Calculated properties

K1 La1 Se3 Sn1 [Pnma, no. 62] by HSE06 → calculated smallest direct gap 1.35 eV, calculated band-gap energy (incl. SOC) 1.31 eV, crystallographic density D_x 4.59 g/cm³, energy relative to competing phases 12 meV per atom
Cd1 Cs1 P1 [Cmcm, no. 63] by a learned potential, harmonic, on a structure that the potential relaxed and DFT didn't → lowest zone-center optical phonon frequency (MLIP, imaginary shown as negative) 38 1/cm, ω_max(Γ) (MLIP, no LO-TO splitting) 347 1/cm, lowest phonon frequency at cell-doubling wavevectors from a machine-learning potential (negative if imaginary) 12 1/cm, most negative phonon frequency (MLIP, 0 if no imaginary modes) 0 1/cm, highest phonon wavenumber calculated with a machine-learning force field 368 1/cm, average phonon frequency from a machine-learning interatomic potential 122 1/cm
Al1 Co1 Nd2 O6 [R3̄, no. 148], temperature: 300 by Boltzmann equation in r2SCAN+U → isotropically averaged lattice contribution to the thermal conductivity at room temperature (DFT+U, r2SCAN functional) 4.85 W/(m·K), lattice thermal conductivity along the least conductive direction at room temperature (BTE, r2SCAN+U) 4.21 W/(m·K), κ_L,max/κ_L,min at room temperature from the r²SCAN+U phonon BTE 1.45, average frequency-normalised phonon broadening at room temperature at the r2SCAN+U level 2.6 %, proportion of κ_lat due to intermode phonon tunnelling at room temperature (Boltzmann transport, r²SCAN+U) 8 %
Cr2 K2 O8 Pb1 [R3̄m, no. 166] by r2SCAN → crystallographic density D_x 4.40 g/cm³, energy relative to competing phases -15 meV per atom, atomization energy per atom 4.62 eV/atom
Ag3 Cs1 Te2 [C2/m, no. 12] by r2SCAN+rVV10 with independent particles and HSE06's gap → high-frequency dielectric constant ε_∞ in the independent-particle approximation 7.91, polarization anisotropy of the absorption onset 0.45 eV, theoretical maximum solar cell efficiency for a film 30 nm thick 8.2 %, absorption coefficient at 589 nm 9.69 per μm
Ac1 Bi1 O2 Te1 [I4mm, no. 107] by HSE06 → calculated E_gap 1.27 eV
Al1 La1 Sn1 [P3m1, no. 156] by r2SCAN → E_form -0.69 eV/atom
I6 Pb1 Sn1 Sr1 [R3m, no. 160] by rev-vdW-DF2 → net magnetic moment μ 0.00 Bohr magnetons per atom
Be1 F3 Na1 [C222₁, no. 20] by r2SCAN+rVV10 → net magnetic moment μ 0.00 Bohr magnetons per atom
Br1 Se1 Sr1 [P2₁/c, no. 14] by r2SCAN → crystallographic density D_x 4.63 g/cm³, energy relative to competing phases 18 meV per atom, atomization energy per atom 3.87 eV/atom
MgSnGeO5 [C2/c] by r2SCAN → calculated E_gap 3.22 eV
Po3 Sn4 Te1 [Pm3̄m, no. 221] by r2SCAN → shear modulus μ 28 GPa, modulus of elasticity 70 GPa
Ca4Pd6Ge7 [Im-3m] by r2SCAN → crystallographic density D_x 6.66 g/cm³, energy relative to competing phases 51 meV per atom, atomization energy per atom 4.23 eV/atom, density of states at the Fermi level 0.28 per eV per atom
Bi1 Sb1 Te1 [P3m1, no. 156] by r2SCAN+rVV10 → net magnetic moment μ 0.00 Bohr magnetons per atom
P3 Pd9 Sb2 Sr1 [P6₃/mmc, no. 194] by r2SCAN → wavenumber of the softest optical phonon 36 1/cm, highest Γ-point phonon frequency without LO–TO splitting 428 1/cm, frequency of Sr vibrating in phase with its periodic images 43 1/cm
Hf1 Rh1 Si1 [Pnma, no. 62] by isotropic Eliashberg theory in PBEsol → isotropic Eliashberg T_c 2.7 K
ordered BaHf₀.₈₇₅Ti₀.₁₂₅O₃ [P4mm, no. 99] by r2SCAN → static dielectric constant 42.0
zircon LuVO₄ by r2SCAN with independent particles and HSE06's gap, at 589 nm → optical constant n at 589 nm 2.13
Rb2Au3Te3 [P-62m] by PBEsol → logarithmically averaged phonon energy ħω_log 6.0 meV, product λ⟨ω²⟩ of EPC constant and mean square phonon frequency 30 meV²
Li1 S2 Y1 [R3̄m, no. 166] by HSE06 → volume per atom 20.2 Å³ per atom
H1 La1 O2 [P2₁3, no. 198] by r2SCAN → calculated smallest direct gap 5.61 eV
Ac1 K1 S2 Te4 Th1 [I4mm, no. 107] by r2SCAN+rVV10 → crystallographic density D_x 6.44 g/cm³, energy relative to competing phases 167 meV per atom, atomization energy per atom 4.44 eV/atom, density of states at the Fermi level 0.29 per eV per atom
ordered In₀.₂₅Ga₀.₁₂₅Al₀.₆₂₅As [P4̄2m, no. 111] by r2SCAN+rVV10 → volume per atom 23.9 Å³ per atom
H2 K1 P1 Se2 [C2/c, no. 15] by r2SCAN+rVV10 → net magnetic moment μ 0.00 Bohr magnetons per atom
ordered Hf₂Ga₀.₅Al₀.₅C [P6̄m2, no. 187] by phonons alone in r2SCAN, at 300 K → electron mean free path λ at room temperature (r2SCAN) 10.2 nm
Ba1 Sn3 [P6₃/mmc, no. 194] by r2SCAN → volume per atom 32.3 Å³ per atom [experimental value: volume = 30.93 Å³/atom (120 K, diffraction)]
As1 Ge1 Hf1 [P4/nmm, no. 129] by PBEsol → crystallographic density D_x 10.02 g/cm³, density of states at the Fermi level 0.34 per eV per atom
In2 Li1 Nb2 Ti1 [P4mm, no. 99] by linear response in PBEsol → electron-phonon coupling parameter λ_el-ph 0.63
CsInS2 [C2/c] by HSE06 → calculated E_gap 3.36 eV
Cu1 P4 Tl1 Zn1 [I4̄m2, no. 119] by r2SCAN+rVV10 → net magnetic moment μ 0.00 Bohr magnetons per atom
NaLi3Zr2N4 [P-3m1] by r2SCAN → E_form -1.16 eV/atom
I6 Mn1 Tl2 V1 [R3̄, no. 148] by r2SCAN+U → calculated E_gap 2.07 eV